DFT results

Compound & Space group & Case & Theory & Remark & Result & measured \\
\hline
ClHLi2 & R-3m, rhombohedral & [1-100] axis strained uniaxially by +3% & r²SCAN & - & calculated smallest direct gap 4.499 eV & - \\
Pb2SSe & R-3m & - & LDA & doubtful: it includes the strain energy of another functional's geometry & formation energy -0.57 eV per atom & - \\
Al2PSb & R3m, rhombohedral & [0001] axis strained uniaxially by -3% & PBE & - & volume 24.8 Å³ per atom & - \\
HfO6SiSn & P2, monoclinic & under biaxial strain of +2% in the (001) plane, other dimensions fixed & HSE06@PBE & - & calculated band gap 4.91 eV & - \\
GeSi & R-3m, rhombohedral & - & PBE & - & elastic constant C33 162.7 GPa; elastic constant C44 49.52 GPa & - \\
Al7Te10 & R32, rhombohedral & - & PBE & - & formation energy -0.44 eV per atom & - \\
LuTe & P-6m2, hexagonal & - & PBEsol & - & density of states within about 0.2 eV of the Fermi level 0.967 states/eV per atom; mean Fermi velocity 3.864 10⁵ m/s; energy relative to the rocksalt structure -43.33 meV/atom & - \\
In3PAsSb & Cm & - & MACE-MPA-0 (machine-learned potential) & - & shear modulus (Hill average) 20.03 GPa; Young's modulus (Hill average) 53.05 GPa; Poisson's ratio (Hill average) 0.325; Vickers hardness (empirical estimate) 3.024 GPa; longitudinal speed of sound in a polycrystal 3.856 km/s; transverse speed of sound in a polycrystal 1.965 km/s & - \\
rutile O2Ti & - & under biaxial strain of +1% in the (001) plane, other dimensions fixed & PET-OMat-S (machine-learned potential) & - & energy relative to the unstrained cell 2.804 meV/atom; mean in-plane stress, positive in tension 4.088 GPa & - \\
S & P3221 & at 4.5 GPa & LDA & - & volume 17.6 Å³ per atom & S (Fddd) at ambient pressure: volume 26.15 Å³/atom (293 K, diffraction) \\
CrTe4V & P-6m2, hexagonal & - & SevenNet-0 (machine-learned potential) & doubtful: it includes the strain energy of another functional's geometry & formation energy -0.23 eV per atom & - \\
Au4BeSe6 & R-3m, rhombohedral & - & PBE & - & density 7.141 g/cm³; mean distance to the nearest neighbour 2.525 Å; lattice constant a 7.759 Å; lattice constant c 17.00 Å; mean distance from the Se site to its 3 nearest neighbours 2.505 Å & - \\
Mg2SSe & P-4m2, tetragonal & - & vdW-DF2 & - & lowest optical phonon at the zone centre (negative if imaginary) 125.3 cm⁻¹ & - \\
MgCdZn2S4 & P3m1 & +1.5% uniaxial strain along [11-20] & r2SCAN+D3(BJ) & - & calculated smallest direct gap 2.051 eV & - \\
AlAsGaN & P3m1, trigonal & -2.4% (0001) biaxial strain & LDA & doubtful & mean Fermi velocity 4.218 10⁵ m/s & - \\
C2Ge5Si3 & R3m, rhombohedral & -3% (0001) biaxial strain & PBEsol & - & density of states within about 0.2 eV of the Fermi level 0.179 states/eV per atom; mean in-plane stress, positive in tension -4.824 GPa & - \\
GaSbTe3 & R3m, rhombohedral & - & vdW-DF-C09 & - & density of states within about 0.2 eV of the Fermi level 0.326 states/eV per atom & - \\
Al4As3B4N4P & P-6m2, hexagonal & +1.5% (0001) biaxial strain & PBE+D3(BJ) & - & energy relative to the unstrained cell 11.22 meV/atom; mean in-plane stress, positive in tension 7.875 GPa & - \\
Ga2PN & R3m & - & PET-OMat-S (machine-learned potential) & - & volume 16.1 Å³ per atom & - \\
ThAu2Al2 & P4/nmm & - & PBEsol & - & volume 19.8 Å³ per atom & - \\
Nb & Im-3m, cubic & - & PET-MAD-S 1.6 (machine-learned potential) & - & volume 18.2 Å³ per atom & volume 18.56 Å³/atom (diffraction) \\
MnRhTi2 & P4/mmm, tetragonal & - & PBE & - & calculated band gap 0.00 eV & - \\
dhcp Al & - & +2% (0001) biaxial strain & EAM (force field) & - & volume 16.7 Å³ per atom & unstrained Al (Fm-3m): volume 16.60 Å³/atom (diffraction) \\
KNa2S3 & Amm2, orthorhombic & - & HSE06@PBE & - & calculated smallest direct gap 2.731 eV & - \\